Simulation summary

[revPBE+D3] Ni3Sn-type LaAl3 [P63/mmc]: lattice parameter a = 6.551 Å, c-axis length = 4.549 Å; vs experimental value: a = 6.662, c = 4.609 Å (powder, X-ray diffraction)
[optB86b-vdW] Cr5Si3 [I4/mcm, #140]: lattice parameter a = 9.037 Å, c-axis length = 4.557 Å; vs experimental value: a = 9.17, c = 4.636 Å (tetragonal, X-ray diffraction)